{"formula": "WTiTe4", "case": "sheet", "xc": "DFT-PBEsol", "density of states within about 0.2 eV of the Fermi level [states/eV per atom]": 0.742}
{"formula": "orthorhombic PtSi", "sg": "Pnma", "case": "+2% biaxial strain in the (001) plane", "xc": "DFT-r2SCAN", "density of states within about 0.2 eV of the Fermi level [states/eV per atom]": 0.226}
{"formula": "HfSnSe₂Te₂", "case": "atomically thin sheet", "xc": "DFT-r2SCAN", "remark": "doubtful", "density of states within about 0.2 eV of the Fermi level [states/eV per atom]": 0.153}
{"formula": "TaWSe₄", "sg": "P6̄m2, No. 187", "case": "-1.5% strain applied along the [112̄0] axis", "xc": "rev-vdW-DF2", "density of states within about 0.2 eV of the Fermi level [states/eV per atom]": 0.418}
{"formula": "PtCu₂Al₂", "sg": "R3m, No. 160", "xc": "DFT-PBE", "density of states within about 0.2 eV of the Fermi level [states/eV per atom]": 0.394}
{"formula": "TiTaAl2", "sg": "P4/mmm", "xc": "DFT-PBE", "density of states within about 0.2 eV of the Fermi level [states/eV per atom]": 0.625}
{"formula": "ordered W₀.₅Mo₀.₅Si₂", "sg": "P4/mmm, No. 123", "case": "+2% strain along the [110] axis, no transverse cell relaxation", "xc": "DFT-PBE", "density of states within about 0.2 eV of the Fermi level [states/eV per atom]": 0.085}
{"formula": "Ta7W", "sg": "Im-3m", "case": "+3% biaxial strain in the (001) plane", "xc": "DFT-PBE", "density of states within about 0.2 eV of the Fermi level [states/eV per atom]": 1.228, "energy relative to the unstrained cell [meV/atom]": 20.77, "mean in-plane stress, positive in tension [GPa]": 6.073}
{"formula": "TaW", "sg": "Cmmm, No. 65", "case": "+1% strain applied along the [010] axis", "xc": "DFT-PBE", "density of states within about 0.2 eV of the Fermi level [states/eV per atom]": 0.749, "mean Fermi velocity [10⁵ m/s]": 6.362, "energy relative to the unstrained cell [meV/atom]": 1.199, "uniaxial stress, positive in tension [GPa]": 2.292}
{"formula": "Pd₃Co₃Sn₂", "sg": "R3̄m, No. 166", "xc": "DFT-PBE", "density of states within about 0.2 eV of the Fermi level [states/eV per atom]": 0.993, "spin polarisation near the Fermi level [%]": -58.55, "largest spin moment on one atom [μB]": 1.705}
{"formula": "PtPdGeSi", "sg": "Pm, No. 6", "case": "biaxial ε∥ = +3%, (010) plane", "xc": "DFT-PBEsol", "density of states within about 0.2 eV of the Fermi level [states/eV per atom]": 0.271, "energy relative to the unstrained cell [meV/atom]": 11.54, "mean in-plane stress, positive in tension [GPa]": 3.523}
{"formula": "MnB2", "sg": "P6/mmm", "xc": "DFT-PBEsol", "remark": "not the ground state", "density of states within about 0.2 eV of the Fermi level [states/eV per atom]": 0.309, "mean Fermi velocity [10⁵ m/s]": 4.987, "spin polarisation near the Fermi level [%]": -1.40, "largest spin moment on one atom [μB]": 1.706, "lab value": "ordered moment 2.6 μB (for Mn, by neutron diffraction)"}